DFT results

When rhombohedral Al$_{4}$C$_{3}$ (shear strain of +2.25% between the [1$\bar{1}$00] and [0001] directions) is calculated with DFT-PBEsol (remark: without LO-TO splitting), the highest optical phonon frequency at Γ is 857 cm^-1. As measured, Al4C3 (R-3m) has a highest zone-centre phonon of 864 cm⁻¹ (the highest of six Raman-active modes, at room temperature, by Raman spectroscopy, on a powder).